Simulation summary

## HgMoNSb (space group P3m1)
MACE-MPA-0 (machine-learned potential) results
remark: without LO-TO splitting
highest-frequency Γ mode without LO–TO splitting: 941 1/cm

## GeSiC$_2$ (space group P3m1)
r2SCAN meta-GGA results
remark: without LO-TO splitting
highest-frequency Γ mode without LO–TO splitting: 813 1/cm

## InGaSe$_2$ (space group R3m), +4.5% strain applied along the [1$\bar{1}$00] axis
r²SCAN+D3(BJ) results
remark: without LO-TO splitting
highest-frequency Γ mode without LO–TO splitting: 264 1/cm

## Na$_2$PtO$_2$ (space group Immm), under biaxial strain of +2.4% in the (001) plane, other dimensions fixed
PET-OMAD-S (machine-learned potential) results
remark: without LO-TO splitting
highest-frequency Γ mode without LO–TO splitting: 544 1/cm

## ZnHgS2 (space group P-4m2), +1.5% uniaxial strain along [100]
DFT (PBEsol) results
remark: without LO-TO splitting
highest-frequency Γ mode without LO–TO splitting: 296 1/cm

## SiO2 (space group P6222), +0.5% biaxial strain in the (0001) plane
non-SCC DFTB (tight binding) results
remark: without LO-TO splitting
highest-frequency Γ mode without LO–TO splitting: 1207 1/cm
measured: unstrained SiO2 (rutile (stishovite), P42/mnm): highest zone-centre phonon = 967 cm⁻¹ (Raman scattering)

## Mg$_2$H$_2$O$_3$, sheet, biaxial strain ε$_∥$ = +0.75%
PET-OMat-S+D3(BJ) (machine-learned potential) results
remark: without LO-TO splitting
highest-frequency Γ mode without LO–TO splitting: 3848 1/cm

## CuAl (space group P4/mmm)
PET-OMat-S (machine-learned potential) results
remark: doubtful: it relaxed to a cell whose proportions differ from the given one's by over 8%; without LO-TO splitting
highest-frequency Γ mode without LO–TO splitting: 256 1/cm

## cubic MoC (space group Fm$\bar{3}$m), cell parameters taken from NbC
PW91 results
remark: without LO-TO splitting
highest-frequency Γ mode without LO–TO splitting: 261 1/cm

## KMgAs (space group P4/nmm), ε$_{biax}$ = -3% in the (100) plane
DFT (PBE) results
remark: without LO-TO splitting
highest-frequency Γ mode without LO–TO splitting: 298 1/cm

## zinc blende SiGe
DFT (PBEsol) results
remark: without LO-TO splitting
highest-frequency Γ mode without LO–TO splitting: 406 1/cm
measured: Si0.5Ge0.5 (diamond-type random alloy, Fd-3m): highest zone-centre phonon = 490 cm⁻¹ (film, 300 K, Raman scattering)

## monoclinic InSe (space group C2/m), ε$_{biax}$ = +1.5% in the (010) plane
PBE+D3(BJ) results
remark: without LO-TO splitting
highest-frequency Γ mode without LO–TO splitting: 204 1/cm
measured: unstrained InSe (gamma (layered), R3m): highest zone-centre phonon = 227 cm⁻¹ (Raman)

## Zr$_2$CN (space group P$\bar{3}$m1)
r2SCAN meta-GGA results
remark: without LO-TO splitting
highest-frequency Γ mode without LO–TO splitting: 682 1/cm

## RuRhAl$_2$ (space group P4/mmm), -1% strain applied along the [110] axis
MACE-MPA-0 (machine-learned potential) results
remark: without LO-TO splitting
highest-frequency Γ mode without LO–TO splitting: 361 1/cm

## IrCu$_2$ (space group P$\bar{3}$m1), ε$_{biax}$ = -1.5% in the (0001) plane
CHGNet 0.3.0 (machine-learned potential) results
remark: without LO-TO splitting
highest-frequency Γ mode without LO–TO splitting: 223 1/cm

## antiperovskite Ca$_3$SnO, ε$_{biax}$ = +1.5% in the (001) plane
DFT (PBE) results
remark: without LO-TO splitting
highest-frequency Γ mode without LO–TO splitting: 292 1/cm

## TiCoPtAl (space group P4mm)
SevenNet-l3i5 (machine-learned potential) results
remark: without LO-TO splitting
highest-frequency Γ mode without LO–TO splitting: 372 1/cm

## GaAlO$_3$ (space group I4/mcm)
SevenNet-0 (machine-learned potential) results
remark: without LO-TO splitting
highest-frequency Γ mode without LO–TO splitting: 1188 1/cm

## KYF$_4$ (space group R$\bar{3}$m)
DFT (PBEsol) results
remark: without LO-TO splitting
highest-frequency Γ mode without LO–TO splitting: 450 1/cm

## dhcp Al
EAM (force field) results
remark: without LO-TO splitting
highest-frequency Γ mode without LO–TO splitting: 303 1/cm

## WMo (space group Cmme), P = 6 GPa
vdW-DF-cx results
remark: without LO-TO splitting
highest-frequency Γ mode without LO–TO splitting: 269 1/cm

## AgBiF4 (space group Cmmm)
SevenNet-l3i5 (machine-learned potential) results
remark: without LO-TO splitting
highest-frequency Γ mode without LO–TO splitting: 425 1/cm

## Cd$_6$SSe$_2$Te$_3$ (space group P3m1)
Stillinger-Weber (force field) results
remark: without LO-TO splitting
highest-frequency Γ mode without LO–TO splitting: 340 1/cm

## Cd$_2$SSe (space group P4/mmm), -0.8% strain applied along the [001] axis
MACE-MPA-0 (machine-learned potential) results
remark: without LO-TO splitting
highest-frequency Γ mode without LO–TO splitting: 196 1/cm